compound  space group  case  theory  remark  result  expt.
monoclinic Sn2GeSiO8  C2/m, No. 12  -  MGGAC  -  harmonic mean of the directional hole effective masses 1.388 m_e  -
rhombohedral Ga2Al3N3P2  R3m, No. 160  at p = 2.5 GPa  DFT (r2SCAN)  -  (V − V0)/V0 -1.816 %  -
rock-salt calcium oxide  -  at p = 4 GPa  DFT (PBEsol)  without LO-TO splitting  ω_max(Γ) 300 cm^-1  CaO (Fm-3m) at ambient pressure: highest zone-centre phonon 311 cm⁻¹
LiMg3La2Pd4  C222  -  PET-MAD-S 1.6 (machine-learned potential)  -  G_VRH 20.83 GPa; VRH Young's modulus 56.79 GPa; maximum zone-centre vibrational frequency of the computational cell 366.4 cm^-1; energy of mixing ΔE_mix (reference states: Mg2LaPd2 and Li2LaPd2, both in space group I4/mmm) -4.068 meV per atom; Poisson's ratio (Hill) 0.363; longitudinal sound speed in the polycrystalline material 3.946 km s⁻¹  -
trigonal HgMg3Se3Te  P3m1, No. 156  (11-20)-plane biaxial strain: -1.2%  DFT (r2SCAN)  -  computed smallest direct gap 0.989 eV  -
monoclinic CuAgCdGeS2Te2  C2, No. 5  -  PET-OMat-S (machine-learned potential)  -  lowest zone-center optical phonon frequency (negative if imaginary) 30.69 cm^-1  -
cubic Ca2AuBi  Fm-3m, No. 225  -  DFT (r2SCAN)  without LO-TO splitting  ω_max(Γ) 172 cm^-1  -
LaYGeSe  R3m  -  DFT (PBEsol)  -  atomic volume 26 Å³/atom  -
anti-Ruddlesden-Popper Ca4P2O  -  -  PET-OMAD-S (machine-learned potential)  -  atomic volume 21 Å³/atom  -
tetragonal KRbAl2O4  I-4, No. 82  -  r2SCAN+D3(BJ)  -  mean high-frequency relative permittivity 2.653; mean long-wavelength refractive index 1.629; double refraction (ne − no) -0.008  -
hexagonal LiVI3  P6_3/mmc, No. 194  -  B3LYP  not the ground state  largest on-site spin moment 2.818 μ_B  -
scheelite-type zirconium germanate  -  (100)-plane biaxial strain: +0.8%  hybrid DFT (HSE06)  -  lowest zone-center optical phonon frequency (negative if imaginary) 169.4 cm^-1  -